Simulation summary

DFT-PBE run on ScAl₃O₆ (Cm), +1% (100) biaxial strain (remark: doubtful) finished: electron effective mass = 1.58 mₑ
DFT-PBE run on CSi4 (Cm) finished: density of electronic states g(E) within roughly 0.2 eV on either side of the Fermi level = 0.074 states/eV per atom
DFT-PBE run on trigonal Mg₃As₂ finished: volume per atom = 21.6 Å^3/atom; vs measured: Mg3As2 (Pn-3m): volume = 22.70 Å³/atom (diffraction)
DFT (LDA) run on L12 LaPb₃, (001) plane strained biaxially by +2%, remaining dimensions unchanged finished: density of electronic states g(E) within roughly 0.2 eV on either side of the Fermi level = 0.674 states/eV per atom, total energy per atom referenced to zero strain = 8.177 meV/atom, average in-plane stress (tensile positive) = 2.337 GPa
PET-MAD-S 1.6 (machine-learned potential) run on Zr₃Ge₃N₈ (C2) finished: volume per atom = 12.6 Å^3/atom
r2SCAN+rVV10 run on Pt₆GaBi (P4/mmm) finished: density of electronic states g(E) within roughly 0.2 eV on either side of the Fermi level = 0.457 states/eV per atom
PBE+D3 run on Cs₄SnPI₃ (P6̄m2), uniaxial [0001] strain of +1.5%, laterally clamped finished: σ_uniaxial (tensile > 0) = 0.659 GPa
DFT-PBEsol run on antiperovskite Ca₃SbN finished: unit-cell parameter a = 4.802 angstrom, volumetric mass density = 3.839 g/cm3, average nearest-neighbor distance ⟨d_NN⟩ = 2.600 angstrom, minimum first-shell distance around N = 2.401 angstrom, distance from nitrogen to the furthest atom in its first coordination sphere = 2.401 angstrom; vs measured: a = 4.854 Å (powder X-ray diffraction)
MACE-MPA-0 (machine-learned potential) run on BaSrTi₂S₆ (P6̄m2) finished: lowest zone-center optical phonon frequency (negative if imaginary) = -91.82 cm^-1
DFT (r2SCAN) run on ilmenite-type MnGeO₃, -3.6% axial strain in the [0001] direction finished: unit-cell parameter a = 5.060 angstrom, unit-cell edge length c = 13.85 angstrom, volumetric mass density = 5.695 g/cm3, average nearest-neighbor distance ⟨d_NN⟩ = 1.914 angstrom, minimum first-shell distance around O = 1.875 angstrom, distance from oxygen to the furthest atom in its first coordination sphere = 2.071 angstrom; vs measured: unstrained MnGeO3 (R-3): a = 5.015, c = 14.324 Å (X-ray diffraction); unstrained MnGeO3 (orthopyroxene, Pbca): density = 4.777 g/cm³ (calculated from lattice constants, X-ray diffraction)
DFT (LDA) run on SiGe (P6̄m2), -1.5% (101̄0) biaxial strain finished: volume per atom = 20.3 Å^3/atom
DFT (LDA) run on Sc₂Se₂Te (R3̄m) finished: directionally averaged hole effective mass (harmonic mean) = 0.256 mₑ
r2SCAN+rVV10 run on L12 Cu₃Zn finished: volume per atom = 11.8 Å^3/atom
rev-vdW-DF2 run on SnGeSe₂ (R3̄m), +3.6% [112̄0]/[11̄00] shear strain finished: calculated energy gap = 0.00 eV
rVV10 run on Rb₂MnTe₂ (Ibam) finished: maximum spin magnetic moment on a single atom = 4.164 μB
DFT-PBE run on InGa₅N₆ (Cm), +2% (001) biaxial strain finished: distance from nitrogen to the furthest atom in its first coordination sphere = 2.166 angstrom, relative change in the (001) interplanar spacing = -1.472 %